{"formula": "titanium dibromide", "case": "two-dimensional structure, +2.4% uniaxial strain along a shortest lattice vector, other dimensions held", "xc": "r2SCAN+rVV10", "remark": "doubtful: the gap is so narrow that the bands may be inverted", "direction-averaged hole mass m_h (harmonic mean) [m_e]": 2.308}
{"formula": "tin carbide", "sg": "P6₃mc", "case": "+2% biaxial strain in the (0001) plane", "xc": "LDA", "calculated minimum direct energy gap [eV]": 0.868}
{"formula": "zirconium tin nitride (ZrSn₅N₈)", "sg": "F4̄3m", "xc": "PET-OMAD-S (machine-learned potential)", "volume per atom [A^3/atom]": 13}
{"formula": "wurtzite zinc oxide", "case": "+3% biaxial strain in the (0001) plane", "xc": "Tersoff (force field)", "remark": "without LO-TO splitting", "highest optical phonon frequency at Γ [cm⁻¹]": 618, "lab value": "ZnO (P63mc): highest zone-centre phonon = 552 cm⁻¹ (the silent B1 mode, at 10 K, by inelastic neutron scattering, on a single crystal)"}
{"formula": "ordered AlAs₀.₇₅Sb₀.₂₅", "sg": "R3m", "case": "at 4 GPa", "xc": "PBE", "direction-averaged hole mass m_h (harmonic mean) [m_e]": 0.270}
{"formula": "tin germanide (Sn₄Ge₃)", "sg": "C2/m", "case": "+2.4% biaxial strain in the (010) plane", "xc": "PBE", "remark": "doubtful", "strain energy E_s [meV atom⁻¹]": 2.664}
{"formula": "potassium lead tin bromide (K₂PbSnBr₆)", "sg": "P4/mmm", "xc": "PBE", "direction-averaged hole mass m_h (harmonic mean) [m_e]": 0.111}
{"formula": "In2GaAlO6", "sg": "P-6m2", "xc": "PBEsol", "E_form [eV per atom]": -2.2}
{"formula": "cubic perovskite SrNbO₃", "case": "+2.4% biaxial strain in the (001) plane", "xc": "PBEsol", "volume per atom [A^3/atom]": 14, "lab value": "unstrained SrNbO3 (Pnma): volume = 13.07 Å³/atom (diffraction)"}
{"formula": "LuAgOS", "sg": "I4̄m2", "xc": "mBJ", "calculated minimum direct energy gap [eV]": 2.502}
{"formula": "TaSiGe2", "sg": "P-4m2", "xc": "PBE", "E_form [eV per atom]": 0.7}
{"formula": "rubidium iodide", "sg": "Pm3̄m", "case": "on the lattice of CsI", "xc": "HSE06@PBE", "calculated minimum direct energy gap [eV]": 4.238, "lab value": "unstrained RbI (Fm-3m): band gap = 6.24 eV (from Wannier series limit, n=1 and 2 lines, optical exciton series)"}